DFT results

MnP-type MoAs (Pnma), gap: HSE06 by r²SCAN, with independent particles → thickness for OD 3 at 193 nm 38 nm, n (film, λ = 193 nm) 2.14, k (film, λ = 193 nm) 2.72
tetragonal Li2Sr2Nb3O10 (No. 139) by r²SCAN+rVV10 → volumetric mass density 5.09 g/cm^3, energy above the lowest-energy combination of other phases 9 meV atom⁻¹, atomization energy per atom 6.32 eV per atom, DOS at E_F 0.19 per eV per atom
Y2ZrO5 (Cmcm) by r2SCAN → net spin moment 0.00 μB/atom
monoclinic Ba3Sn2P4 (No. 14) by r²SCAN+rVV10 → LTC in the direction of easiest heat flow at 300 K from the phonon Boltzmann equation at the r2SCAN level 3.00 W/m·K
triclinic zinc molybdate by r²SCAN with independent particles and HSE06's gap → constringence 30.7, difference in optical absorption threshold between polarizations 0.09 eV, high-frequency dielectric constant ε_∞ in the independent-particle approximation 3.77, photovoltaic efficiency limit for an absorber thickness of 500 nm 0.0 %, absorption coefficient at 589 nm 0.00 per μm
hexagonal Ti4AlCO2 (No. 194) by r2SCAN → volumetric mass density 4.76 g/cm^3, energy above the lowest-energy combination of other phases 60 meV atom⁻¹, atomization energy per atom 6.20 eV per atom, DOS at E_F 0.54 per eV per atom
double perovskite lanthanum nickel manganite (No. 14) by r2SCAN → calculated energy gap 1.63 eV; vs measured: band gap = 1.4 eV
tetragonal In2SnTe (No. 122) by Boltzmann equation in the hybrid HSE06 → fractional contribution of the wave-like channel to κ_ph at T = 300 K (BTE, HSE06 force constants) 2.00 %, ratio of largest to smallest principal lattice thermal conductivity at 300 K from the phonon Boltzmann equation at the HSE06 level 1.10, lattice thermal conductivity along the least conductive direction at 300 K (BTE, HSE06) 3.76 W/m·K, avg. phonon linewidth/frequency (300 K, BTE, HSE06) 1.80 %, Tr(κ_ph)/3 at 300 K at the HSE06 level 4 W/m·K
hexagonal niobium ditelluride (No. 186) by r²SCAN+D4 → cell volume per atom 28.0 Å³/atom; vs measured: NbTe2 (C2/m): volume = 26.20 Å³/atom (diffraction)
rhombohedral Hf6ON (No. 148) by r2SCAN → r2SCAN BTE mean free path Λ_50 at 50% thermal conductivity accumulation at 300 K 41.3 nm, 4-phonon to total scattering rate ratio for heat-carrying modes (phonon BTE, r2SCAN, 300 K) 7.0 %
tetragonal CdZnS2 (No. 115) by r2SCAN → calculated energy gap 1.93 eV
trigonal In2MoO6 (No. 150) by HSE06 → calculated smallest direct gap 3.39 eV
Fe3InSi2 (P6/mmm) by r2SCAN → maximum atomic magnetic moment μ_max 2.09 μB, μ_0M 0.00 T, spin polarization ratio at the Fermi energy (absolute value) 0.00 %, magnetic energy difference ΔE = E_other − E_FM (lowest-energy other order) -62 meV per magnetic atom
δ-molybdenum mononitride (No. 186) by G₀W₀@r²SCAN → G0W0 electron lifetime at 2 eV 7.0 fs, single-shot GW inelastic MFP of excited electrons at 2 eV 2.1 nm, single-shot GW inelastic MFP of excited electrons at 5 eV 0.6 nm, hot-hole lifetime at 2 eV (G0W0) 6.4 fs, G0W0 hole inelastic mean free path at 2 eV 2.0 nm
perovskite yttrium chromite, start: r²SCAN by spin-polarised G₀W₀@r²SCAN → energy of the lowest unoccupied d state above the CBM (G0W0 from r2SCAN) 0.00 eV
cubic Sr11Ga4Sn3 (No. 225) by PBEsol → volumetric mass density 4.32 g/cm^3, energy above the lowest-energy combination of other phases 2 meV atom⁻¹, DOS at E_F 0.45 per eV per atom